DFT results

La<sub>3</sub>Ni<sub>2</sub>Si<sub>3</sub> (041) in Cmcm, no. 63, without spin polarization by r2SCAN meta-GGA => E<sub>vac</sub> − E<sub>F</sub> 3.1 eV
TmHg in Pm-3m, no. 221 by r2SCAN meta-GGA => V/N 24 Å³ per atom; vs experiment: volume 23.96 Å³/atom (diffraction)
Zn3BeTe4 in P-43m by the study of doping limits (r2SCAN, against HSE06's band edges) => n-type Fermi-level pinning position below the conduction band edge 0.98 eV, p-type dopability limit above the valence band edge -0.65 eV
MgNi<sub>2</sub>Sn<sub>2</sub> in Cmcm, no. 63 by r2SCAN meta-GGA => mass per unit volume 6.53 g/cm3, energy relative to competing phases 226 meV/atom, cohesive energy E<sub>c</sub> 3.53 eV/atom, DOS at E<sub>F</sub> 0.44 per eV per atom
CrSe<sub>2</sub> (chromium diselenide) in P-3m1, no. 164 by r2SCAN+rVV10 => E<sub>exf</sub> per unit area 29.6 meV/Å², exfoliation energy without dispersion correction 11.88 meV/Å²
MgIrF<sub>6</sub> in R-3, no. 148 by r2SCAN meta-GGA => mass per unit volume 5.51 g/cm3, energy relative to competing phases -58 meV/atom, cohesive energy E<sub>c</sub> 4.25 eV/atom
IrS<sub>4</sub> in P2<sub>1</sub>/m, no. 11, neutral S vacancy (VS) by r2SCAN+rVV10 => total magnetic moment change ΔM upon vacancy formation 0.00 μB
CuAu-I-type MnPd by r2SCAN meta-GGA => net magnetization 0.0 Bohr magnetons per atom